Computed values

Task: estimate the DFT (PBEsol) result for bcc Mo.
Answer: B_0 280 GPa
Experimentally, it has a bulk modulus of 261.2 GPa (bcc, polycrystal, 298 K).

Q: What does DFT (PBEsol) give for CdBeSSe in P3m1?
A: The C13 is 43.02 GPa, the C33 is 155.1 GPa, the C44 is 22.68 GPa, the Voigt-Reuss-Hill Poisson ratio ν_VRH is 0.319, the longitudinal wave speed c_L in a polycrystal is 4.665 km/s and the polycrystalline shear wave velocity is 2.407 km/s.

Task: estimate the SevenNet-l3i5 (machine-learned potential) result for KO₃Br in R3m.
Answer: formation energy from the elements -0.7 eV atom⁻¹
Experimentally, it has a formation enthalpy of -360.2 kJ/mol, or -0.7466 eV/atom (298 K).

Task: estimate the PBE+D3(BJ) result for InSn3 in I4/mmm.
Answer: maximum phonon frequency at Γ (simulation cell) 111.1 cm⁻¹

Q: What does DFT (LDA) give for HfZr₂N₃ in I4/mmm?
A: The volume is 11 Å³/atom.

Task: estimate the rVV10 result for TaNbC in P3m1 (in the TaNbN lattice).
Answer: near-Fermi-level density of states (DOS, window half-width ≈ 0.2 eV) 0.291 states/eV per atom and average band velocity magnitude at E_F 3.540 10⁵ m/s

Q: What does DFT (PBE) give for WC-type MoP (at a pressure of 4 GPa)?
A: The near-Fermi-level density of states (DOS, window half-width ≈ 0.2 eV) is 0.395 states/eV per atom and the average band velocity magnitude at E_F is 6.137 10⁵ m/s.

Q: What does DFT (r2SCAN) give for Cu₂O in Pn-3m (at a pressure of 16 GPa)?
A: The volume is 12 Å³/atom.
Experimentally, Cu2O (Pn-3m) at ambient pressure has a volume of 12.96 Å³/atom (diffraction).

Q: What does PET-MAD-S 1.6 (machine-learned potential) give for Li₄SO in P4/mmm (remark: doubtful: the cell and its end members may not have kept one structure)?
A: The energy of mixing ΔE_mix (reference states: Li₂O and Li₂S, both in space group Fm-3m) is 134.8 meV per atom.

Q: What does PBE+D3 give for Al₃P₂Sb in I-4m2 ((001)-plane biaxial strain: -0.8%)?
A: The volume is 23 Å³/atom.

Q: What does rSCAN give for Li3As in Fm-3m?
A: The directionally averaged hole effective mass (harmonic mean) is 0.363 m_e.

Task: estimate the DFT (PBEsol) result for A15 W₃Si.
Answer: volume 15 Å³/atom